{"formula": "Pb8 Pd1 Zn1", "sg": "#21", "case": "+0.8% biaxial strain in the (010) plane", "xc": "DFT-PBEsol", "a-axis length [Å]": 6.753, "lattice constant b [Å]": 12.05, "unit-cell edge length c [Å]": 6.772, "density [g/cm3]": 11.02, "average nearest-neighbour interatomic distance [Å]": 2.891, "shortest bond length from Pb to its first coordination sphere [Å]": 2.866}
{"formula": "Ge1 Si5", "sg": "#12", "case": "+2% uniaxial strain along [010]", "xc": "DFT-PBEsol", "a-axis length [Å]": 20.00, "lattice constant b [Å]": 3.956, "unit-cell edge length c [Å]": 6.667, "density [g/cm3]": 2.838, "average nearest-neighbour interatomic distance [Å]": 2.360, "shortest bond length from Si to its first coordination sphere [Å]": 2.347}
{"formula": "B1 Mg2 O6 V1", "sg": "#146", "xc": "DFT-PBEsol", "a-axis length [Å]": 4.810, "unit-cell edge length c [Å]": 14.23, "density [g/cm3]": 3.604, "average nearest-neighbour interatomic distance [Å]": 1.647, "shortest bond length from V to its first coordination sphere [Å]": 1.696, "d_max from V to its first coordination shell [Å]": 1.696}
{"formula": "VOCl", "sg": "Pmmn", "case": "-0.8% biaxial strain in the (001) plane", "xc": "r2SCAN+D3(BJ)", "a-axis length [Å]": 3.294, "lattice constant b [Å]": 3.720, "unit-cell edge length c [Å]": 7.922, "density [g/cm3]": 3.503, "average nearest-neighbour interatomic distance [Å]": 2.090, "shortest bond length from Cl to its first coordination sphere [Å]": 2.364, "observed": "VOCl (orthorhombic layered oxyhalide (FeOCl type), Pmmn): a = 3.78, b = 3.3, c = 7.91 Å (on the paper's own axes); unstrained VOCl (FeOCl type, Pmmn): density = 3.44 g/cm³ (293 K, pycnometry)"}
{"formula": "Mg5 O6 Zn1", "sg": "#12", "xc": "DFT-PBE", "a-axis length [Å]": 13.13, "lattice constant b [Å]": 3.017, "unit-cell edge length c [Å]": 6.028, "density [g/cm3]": 4.043, "average nearest-neighbour interatomic distance [Å]": 2.121, "lattice parameter β (conventional cell) [deg]": 103.3}
{"formula": "Se5 Te1", "sg": "#5", "case": "+3% biaxial strain in the (010) plane", "xc": "PBE+D3(BJ)", "a-axis length [Å]": 13.06, "lattice constant b [Å]": 3.979, "unit-cell edge length c [Å]": 7.356, "density [g/cm3]": 5.459, "average nearest-neighbour interatomic distance [Å]": 2.498, "shortest bond length from Te to its first coordination sphere [Å]": 2.686}
{"formula": "C3 Nb1 Ta1 V1", "sg": "#156", "xc": "DFT-r2SCAN", "a-axis length [Å]": 3.107, "unit-cell edge length c [Å]": 7.529, "density [g/cm3]": 9.522, "average nearest-neighbour interatomic distance [Å]": 2.170}
{"formula": "Cr1 Fe1 O3", "sg": "#148", "case": "-1.2% uniaxial strain along [0001]", "xc": "DFT-PBE", "a-axis length [Å]": 5.046, "unit-cell edge length c [Å]": 13.56, "density [g/cm3]": 5.193, "average nearest-neighbour interatomic distance [Å]": 1.940, "shortest bond length from O to its first coordination sphere [Å]": 1.937, "d_max from O to its first coordination shell [Å]": 2.230, "observed": "unstrained Cr1 Fe1 O3 (R-3c): density = 5 g/cm³"}
{"formula": "Fe3 Li1 O12 V4", "sg": "#148", "xc": "PBE+U", "a-axis length [Å]": 10.48, "unit-cell edge length c [Å]": 6.514}
{"formula": "BO2N", "case": "sheet, -0.5% uniaxial strain in its plane, at right angles to a shortest lattice vector", "xc": "DFT-PBEsol", "a-axis length [Å]": 2.334, "lattice constant b [Å]": 2.736, "average nearest-neighbour interatomic distance [Å]": 1.434, "separation of the outermost nuclei along the surface normal [Å]": 2.622, "shortest bond length from O to its first coordination sphere [Å]": 1.370, "d_max from O to its first coordination shell [Å]": 1.497}
{"formula": "Hg1 Se2 Zn1", "sg": "#156", "case": "-0.8% biaxial strain in the (0001) plane", "xc": "DFT-r2SCAN", "a-axis length [Å]": 4.137, "unit-cell edge length c [Å]": 34.84, "density [g/cm3]": 6.816, "average nearest-neighbour interatomic distance [Å]": 2.525, "shortest bond length from Hg to its first coordination sphere [Å]": 2.621, "d_max from Hg to its first coordination shell [Å]": 2.647}
{"formula": "ScGaO3", "sg": "C2/m", "case": "-2% uniaxial strain along [100]", "xc": "DFT-PBEsol", "a-axis length [Å]": 12.54, "lattice constant b [Å]": 3.181, "unit-cell edge length c [Å]": 5.978, "density [g/cm3]": 4.636, "average nearest-neighbour interatomic distance [Å]": 1.888, "shortest bond length from O to its first coordination sphere [Å]": 1.836}
{"formula": "Ge2 Se1 Te1", "case": "atomically thin sheet, +2% uniaxial strain along a shortest lattice vector", "xc": "DFT-PBE", "a-axis length [Å]": 4.188, "lattice constant b [Å]": 4.315, "average nearest-neighbour interatomic distance [Å]": 2.626, "separation of the outermost nuclei along the surface normal [Å]": 2.826, "shortest bond length from Se to its first coordination sphere [Å]": 2.524, "d_max from Se to its first coordination shell [Å]": 2.708}
{"formula": "C7 Ge1 Si8", "sg": "#6", "case": "+1.2% uniaxial strain along [001]", "xc": "DFT-r2SCAN", "a-axis length [Å]": 5.530, "lattice constant b [Å]": 3.133, "unit-cell edge length c [Å]": 10.76, "density [g/cm3]": 3.451, "average nearest-neighbour interatomic distance [Å]": 1.917, "shortest bond length from Ge to its first coordination sphere [Å]": 2.189}
{"formula": "Y2NBr3", "sg": "Ibam", "case": "at 3 GPa", "xc": "DFT-r2SCAN", "a-axis length [Å]": 6.861, "lattice constant b [Å]": 13.21, "unit-cell edge length c [Å]": 6.154, "density [g/cm3]": 5.140, "average nearest-neighbour interatomic distance [Å]": 2.559, "shortest bond length from Y to its first coordination sphere [Å]": 2.237}
{"formula": "vaterite CaCO3 (Ama2 model)", "case": "-1% biaxial strain in the (001) plane", "xc": "DFT-PBE", "a-axis length [Å]": 8.441, "lattice constant b [Å]": 6.482, "unit-cell edge length c [Å]": 4.652, "density [g/cm3]": 2.612, "average nearest-neighbour interatomic distance [Å]": 1.512, "shortest bond length from Ca to its first coordination sphere [Å]": 2.365, "observed": "CaCO3 (Ama2): a = 8.472, b = 7.157, c = 4.127 Å (293 K, diffraction, on the paper's own axes); unstrained CaCO3 (calcite, R-3c): density = 2.72 g/cm³ (specific gravity)"}
{"formula": "H2YGaO4", "sg": "Pm", "xc": "DFT-PBE", "a-axis length [Å]": 4.683, "lattice constant b [Å]": 3.285, "unit-cell edge length c [Å]": 5.189, "density [g/cm3]": 4.675, "average nearest-neighbour interatomic distance [Å]": 1.438, "lattice parameter β (conventional cell) [deg]": 91.60}
{"formula": "Hf1 O4 Zr1", "sg": "#115", "case": "+1% uniaxial strain along [110]", "xc": "DFT-PBEsol", "a-axis length [Å]": 3.583, "unit-cell edge length c [Å]": 5.147, "density [g/cm3]": 8.389, "average nearest-neighbour interatomic distance [Å]": 2.070, "shortest bond length from Zr to its first coordination sphere [Å]": 2.076, "d_max from Zr to its first coordination shell [Å]": 2.076}
{"formula": "As1 Nb1 P1 Ta1", "sg": "#44", "case": "at 10 GPa", "xc": "DFT-PBE", "a-axis length [Å]": 3.340, "lattice constant b [Å]": 3.377, "unit-cell edge length c [Å]": 11.35, "density [g/cm3]": 9.855, "average nearest-neighbour interatomic distance [Å]": 2.524, "shortest bond length from P to its first coordination sphere [Å]": 2.495}
{"formula": "C1 Mn1 O1 Si1", "sg": "#8", "case": "-0.75% biaxial strain in the (001) plane", "xc": "DFT-PBE", "a-axis length [Å]": 5.306, "lattice constant b [Å]": 3.121, "unit-cell edge length c [Å]": 5.401, "density [g/cm3]": 4.123, "average nearest-neighbour interatomic distance [Å]": 1.854, "shortest bond length from O to its first coordination sphere [Å]": 1.766}
{"formula": "S2 Se2 Sn1 Zr1", "sg": "#156", "case": "-2% uniaxial strain along [1-100]", "xc": "PBE+D3(BJ)", "a-axis length [Å]": 3.668, "unit-cell edge length c [Å]": 11.86, "density [g/cm3]": 5.131, "average nearest-neighbour interatomic distance [Å]": 2.600, "shortest bond length from Sn to its first coordination sphere [Å]": 2.576, "d_max from Sn to its first coordination shell [Å]": 2.691}
{"formula": "Co3 Fe2 Ni1", "sg": "#8", "xc": "DFT-PBE", "a-axis length [Å]": 8.419, "lattice constant b [Å]": 4.006, "unit-cell edge length c [Å]": 4.915, "density [g/cm3]": 8.519, "average nearest-neighbour interatomic distance [Å]": 2.403, "lattice parameter β (conventional cell) [deg]": 125.3}
{"formula": "Al2 As1 P1", "sg": "#160", "case": "-1.5% uniaxial strain along [11-20]", "xc": "DFT-PBE", "a-axis length [Å]": 3.971, "unit-cell edge length c [Å]": 19.51, "density [g/cm3]": 3.019, "average nearest-neighbour interatomic distance [Å]": 2.404, "shortest bond length from P to its first coordination sphere [Å]": 2.385, "d_max from P to its first coordination shell [Å]": 2.414}
{"formula": "C3 Nb1 Ta1 Ti1", "sg": "#164", "case": "at 4 GPa", "xc": "DFT-PBEsol", "a-axis length [Å]": 3.101, "unit-cell edge length c [Å]": 15.15, "density [g/cm3]": 9.418, "average nearest-neighbour interatomic distance [Å]": 2.181, "shortest bond length from Ti to its first coordination sphere [Å]": 2.157, "d_max from Ti to its first coordination shell [Å]": 2.178}
{"formula": "Hg1 Pb4 Pt1", "sg": "#97", "xc": "DFT-PBE", "a-axis length [Å]": 7.568, "unit-cell edge length c [Å]": 5.689, "density [g/cm3]": 12.48, "average nearest-neighbour interatomic distance [Å]": 3.071}
{"formula": "S5 V2", "sg": "#65", "case": "at 1.5 GPa", "xc": "DFT-PBE", "a-axis length [Å]": 4.589, "lattice constant b [Å]": 14.63, "unit-cell edge length c [Å]": 4.490, "density [g/cm3]": 2.889, "average nearest-neighbour interatomic distance [Å]": 2.254, "shortest bond length from S to its first coordination sphere [Å]": 2.196, "observed": "S5 V2 (phase not stated) at ambient pressure: density = 3 g/cm³ (specific gravity)"}
{"formula": "Ca2FeIn2O6", "sg": "C2/m", "xc": "PBE+U", "a-axis length [Å]": 5.506, "lattice constant b [Å]": 5.288, "unit-cell edge length c [Å]": 10.77, "lattice parameter β (conventional cell) [deg]": 103.7}
{"formula": "As1 Ga4 Sb3", "sg": "#8", "case": "-1% biaxial strain in the (001) plane", "xc": "DFT-PBE", "a-axis length [Å]": 15.84, "lattice constant b [Å]": 4.266, "unit-cell edge length c [Å]": 7.458, "density [g/cm3]": 5.326, "average nearest-neighbour interatomic distance [Å]": 2.586, "shortest bond length from Sb to its first coordination sphere [Å]": 2.633}
{"formula": "As1 Sb1 Sn1 Zn1", "sg": "#160", "case": "-1% uniaxial strain along [1-100]", "xc": "DFT-PBEsol", "a-axis length [Å]": 4.230, "unit-cell edge length c [Å]": 21.22, "density [g/cm3]": 5.729, "average nearest-neighbour interatomic distance [Å]": 2.576, "shortest bond length from As to its first coordination sphere [Å]": 2.470, "d_max from As to its first coordination shell [Å]": 2.593}
{"formula": "O6 Ru1 Sr2 Zr1", "sg": "#87", "case": "+2% biaxial strain in the (001) plane", "xc": "DFT-PBEsol", "a-axis length [Å]": 5.742, "unit-cell edge length c [Å]": 7.989, "density [g/cm3]": 5.844, "average nearest-neighbour interatomic distance [Å]": 2.122, "shortest bond length from O to its first coordination sphere [Å]": 1.955, "d_max from O to its first coordination shell [Å]": 2.097}
{"formula": "S6 Sn2 V1", "case": "atomically thin sheet", "xc": "DFT-PBEsol", "a-axis length [Å]": 3.498, "lattice constant b [Å]": 18.73, "average nearest-neighbour interatomic distance [Å]": 2.453, "separation of the outermost nuclei along the surface normal [Å]": 3.015, "shortest bond length from Sn to its first coordination sphere [Å]": 2.533, "d_max from Sn to its first coordination shell [Å]": 2.599}
{"formula": "Nb2W3C2N3", "sg": "Pm", "case": "+2% biaxial strain in the (010) plane", "xc": "DFT (LDA)", "a-axis length [Å]": 5.124, "lattice constant b [Å]": 2.796, "unit-cell edge length c [Å]": 7.824, "density [g/cm3]": 12.59, "average nearest-neighbour interatomic distance [Å]": 2.193, "shortest bond length from N to its first coordination sphere [Å]": 2.172}